DFT results

When HBr phase III (space group Cmc21) is calculated with HSE06+D3 (remark: without LO-TO splitting), the highest zone-center phonon frequency is 2446 cm-1.
We ran rVV10 on In$_2$TeS$_4$ (space group C2/m, no. 12) (-0.75% biaxial strain in the (001) plane) (remark: without LO-TO splitting) and found that its highest zone-center phonon frequency is 327 cm-1.
We ran HSE on Y$_2$Ag (space group I4/mcm, no. 140) (remark: without LO-TO splitting) and found that its highest zone-center phonon frequency is 128 cm-1.
When MgCdSSe (space group R3m, no. 160) (-0.75% biaxial strain in the (0001) plane) is calculated with GGA-PBEsol (remark: without LO-TO splitting), the highest zone-center phonon frequency is 317 cm-1.
We ran GGA-PBEsol on NbPt$_6$Sn (space group P4/mmm, no. 123) (remark: without LO-TO splitting) and found that its highest zone-center phonon frequency is 211 cm-1.
We ran GGA-PBEsol on TaNbSb$_2$O$_{10}$ (space group Amm2, no. 38) (remark: without LO-TO splitting) and found that its highest zone-center phonon frequency is 955 cm-1.
We ran r²SCAN on CoO (cobalt monoxide) (space group P4$_2$/mmc, no. 131) (remark: doubtful: it relaxed to a cell whose proportions differ from the given one's by over 8%; without LO-TO splitting) and found that its highest zone-center phonon frequency is 738 cm-1. In the lab, CoO (distorted rocksalt, antiferromagnetic, Fm-3m) shows a highest zone-centre phonon of 363.1 cm⁻¹ (single crystal, 8 K, infrared reflectivity).
When Fe2Co3Mn (space group P4mm) is calculated with SevenNet-0 (machine-learned potential) (remark: without LO-TO splitting), the highest zone-center phonon frequency is 330 cm-1.
When HfCo2Ga (space group Fm-3m) is calculated with HISS (remark: doubtful; without LO-TO splitting), the highest zone-center phonon frequency is 218 cm-1.
When NiGaAl (space group F-43m, no. 216) is calculated with HSE (remark: without LO-TO splitting), the highest zone-center phonon frequency is 283 cm-1.
We ran GGA-PBEsol on LiPd$_2$Au$_9$ (space group P-3m1, no. 164) (remark: without LO-TO splitting) and found that its highest zone-center phonon frequency is 299 cm-1.
We ran GGA-PBEsol on LiCuSe (space group F-43m, no. 216) (remark: without LO-TO splitting) and found that its highest zone-center phonon frequency is 343 cm-1.
We ran HSE on Sr2Ir2AlSi (space group P4mm) (-3% biaxial strain in the (001) plane) (remark: without LO-TO splitting) and found that its highest zone-center phonon frequency is 395 cm-1.
We ran GGA-PBEsol on Cr3Ge (space group Pm-3n) (remark: without LO-TO splitting) and found that its highest zone-center phonon frequency is 330 cm-1.
We ran HISS on ScIrGa$_2$ (space group Cmcm, no. 63) (at 6 GPa) (remark: without LO-TO splitting) and found that its highest zone-center phonon frequency is 258 cm-1.
We ran HSE on BaCaCu$_2$Zn$_2$ (space group P-3m1, no. 164) (on the lattice of BaCaAg2Zn2) (remark: without LO-TO splitting) and found that its highest zone-center phonon frequency is 179 cm-1.
When Sn$_2$PbSi (space group R3m, no. 160) is calculated with r²SCAN (remark: without LO-TO splitting), the highest zone-center phonon frequency is 312 cm-1.
When Cd$_3$HgTl$_4$Cl$_4$ (space group I-42m, no. 121) (+2.4% biaxial strain in the (001) plane) is calculated with PET-OMat-S (machine-learned potential) (remark: without LO-TO splitting), the highest zone-center phonon frequency is 103 cm-1.
We ran GGA-PBEsol on Hg3ZnSe2Te2 (space group Amm2) (on the lattice of Cd3ZnSe2Te2) (remark: without LO-TO splitting) and found that its highest zone-center phonon frequency is 176 cm-1.
When YRh (space group P6$_3$/mmc, no. 194) is calculated with HSE03 (remark: without LO-TO splitting), the highest zone-center phonon frequency is 192 cm-1.
We ran r²SCAN on InAl$_4$P$_3$As$_2$ (space group I-4m2, no. 119) (on the lattice of InGa4P3As2) (remark: without LO-TO splitting) and found that its highest zone-center phonon frequency is 455 cm-1.
When Cd$_2$HfO$_4$ (space group C2/m, no. 12) (+2.25% biaxial strain in the (001) plane, other dimensions held) is calculated with GGA-PBEsol (remark: without LO-TO splitting), the highest zone-center phonon frequency is 648 cm-1.
When Nb$_2$GaC (niobium gallium carbide) (space group R3m, no. 160) is calculated with MACE-MPA-0 (machine-learned potential) (remark: without LO-TO splitting), the highest zone-center phonon frequency is 472 cm-1.
We ran HSE on SrC6 (space group R-3m) (remark: without LO-TO splitting) and found that its highest zone-center phonon frequency is 1466 cm-1. Experimentally, SrC6 (P63/mmc) has a highest zone-centre phonon of 1501 cm⁻¹ (polycrystal, Raman).